Computed values

| Formula | Space group | Case | Functional | Result | experimental value |
|---|---|---|---|---|---|
| CsCl-type ReTi | - | - | DFT (r2SCAN) | ρ_calc 13.00 g/cc; cohesive energy per atom 6.54 eV atom⁻¹; density of states at the Fermi level 0.71 per eV per atom | - |
| Os3WZr3 | #148 | (10-11) surface | DFT (r2SCAN) | surface formation energy 2.57 J/m² | - |
| ordered In0.5Al0.5Bi | #122 | - | r2SCAN+rVV10 | ρ_calc 6.70 g/cc; formation energy with respect to competing phases 13 meV atom⁻¹; cohesive energy per atom 2.88 eV atom⁻¹; density of states at the Fermi level 0.00 per eV per atom | - |
| Ga5Ti2Ge | #115 | - | DFT (r2SCAN) | ρ_calc 6.95 g/cc; formation energy with respect to competing phases 20 meV atom⁻¹; cohesive energy per atom 3.80 eV atom⁻¹; density of states at the Fermi level 0.22 per eV per atom | - |
| TcMo3V4 | #47 | (110) surface | DFT (r2SCAN) | surface formation energy 3.01 J/m² | - |
| GaHgO2 | #12 | - | r2SCANh | volume 13.9 Å^3/atom | - |
| K4NaCuO3 | Immm | - | r2SCAN+rVV10 | total magnetic moment per atom 0.00 μB/atom | - |
| TiLaGe3 | #194 | (11-20) surface | DFT (r2SCAN) | surface formation energy 1.23 J/m² | - |
| MgFrSb | #62 | - | DFT (r2SCAN) | formation enthalpy -0.58 eV atom⁻¹ | - |
| TlBr2Cl | #52 | - | r2SCAN+rVV10 | rigidity modulus 8 GPa; Young's modulus of elasticity 21 GPa | - |
| HfScLi2N3 | #10 | - | DFT (r2SCAN) | formation enthalpy -1.59 eV atom⁻¹ | - |
| LiAs3O8 | C2/m | - | hybrid DFT (HSE06) | theoretical minimum direct band gap 2.76 eV; theoretical band gap including spin-orbit coupling 2.76 eV | - |
| CuPt5 | #139 | - | DFT (r2SCAN) | formation enthalpy -0.09 eV atom⁻¹ | - |
| Rb2Si4O9 | #176 | - | DFT (r2SCAN) | volume 12.5 Å^3/atom | - |
| Zn5O4F2 | #8 | - | DFT (r2SCAN) | formation enthalpy -1.77 eV atom⁻¹ | - |
| Ga15V48BC16 | #25 | compare: mixture | RPBE against the same mixture relaxed again | E_RPBE(compound) − E_RPBE(competing-phase mixture) 13 meV atom⁻¹ | - |
| Ge3Se4Br4 | #111 | - | r2SCAN+rVV10 | ρ_calc 3.77 g/cc; formation energy with respect to competing phases 49 meV atom⁻¹; cohesive energy per atom 3.05 eV atom⁻¹ | - |
| TiSb2 | #12 | - | DFT (PBEsol) | volume 21.7 Å^3/atom | TiSb2 (I4/mcm): volume 21.42 Å³/atom (293 K, diffraction) |
| MoW2Lu | #129 | - | DFT (r2SCAN) | theoretical band gap E_g 0.00 eV | - |
| Ni25ZrY4 | #65 | - | DFT (r2SCAN) | net transport spin polarization along the majority-spin direction 13 %; minimum plasma frequency over all directions 3.04 eV; ω_p (maximum over directions) 4.06 eV; bulk resistivity times mean free path, ρ_0λ 13.2 10⁻¹⁶ Ω m²; resistivity–mean free path product along the most favorable axis 10.1 10⁻¹⁶ Ω m²; ρλ along the worst axis 19.0 10⁻¹⁶ Ω m² | - |
| CaSrBaH4Cl2 | #129 | - | DFT (r2SCAN) | ρ_calc 3.33 g/cc; formation energy with respect to competing phases 38 meV atom⁻¹; cohesive energy per atom 3.40 eV atom⁻¹ | - |
| tetragonal AuCsI3 perovskite | #139 | (213) surface | r2SCAN+rVV10 | surface formation energy 0.23 J/m² | - |
| AlCuSiSe4 | #82 | - | hybrid DFT (HSE06) | theoretical band gap E_g 3.13 eV | - |
| Pd3Te2 | #11 | - | DFT (r2SCAN) | volume 21.5 Å^3/atom | - |